{"compound": "Al5InWO12", "space_group": "P1", "system": "+1% biaxial strain in the (001) plane", "method": "DFT-PBE", "volume per atom [Å³/atom]": 10}
{"compound": "CuAu-ordered GaAlAs2", "space_group": "P-4m2", "system": "-1% biaxial strain in the (001) plane", "method": "rSCAN", "volume per atom [Å³/atom]": 23}
{"compound": "trigonal YLuO3", "space_group": "P3m1, No. 156", "method": "LAK", "volume per atom [Å³/atom]": 14}
{"compound": "BaHg2PAs", "space_group": "P4mm", "method": "DFT (r2SCAN)", "volume per atom [Å³/atom]": 30}
{"compound": "Ge3N4", "space_group": "I-43d", "system": "-0.75% biaxial strain in the (111) plane", "method": "PET-OMAD-S (machine-learned potential)", "volume per atom [Å³/atom]": 11}
{"compound": "hexagonal WTi2ReS8", "space_group": "P-6m2, No. 187", "method": "PBE+D3(BJ)", "volume per atom [Å³/atom]": 18}
{"compound": "orthorhombic Sr2Zr2P3Cl3", "space_group": "Amm2, No. 38", "system": "P = 0.5 GPa", "method": "PET-OMAD-S (machine-learned potential)", "volume per atom [Å³/atom]": 23}
{"compound": "rhombohedral KSbO3 (potassium metaantimonate)", "space_group": "R-3, No. 148", "method": "PET-OMAD-S (machine-learned potential)", "volume per atom [Å³/atom]": 15, "observed": "volume 15.11 Å³/atom (diffraction)"}
{"compound": "trigonal GaY2N3", "space_group": "P3m1, No. 156", "method": "DFT-PBEsol", "volume per atom [Å³/atom]": 16}
{"compound": "CdZn2Sc2O6", "space_group": "R3m", "method": "SevenNet-0 (machine-learned potential)", "volume per atom [Å³/atom]": 13}
{"compound": "tetragonal ZnHgI4", "space_group": "P-4m2, No. 115", "method": "SevenNet-0+D3(BJ) (machine-learned potential)", "volume per atom [Å³/atom]": 38}
{"compound": "monoclinic MnFe3", "space_group": "C2/m, No. 12", "system": "uniaxial strain ∥ [100]: +1.5%", "method": "DFT (LDA)", "volume per atom [Å³/atom]": 10}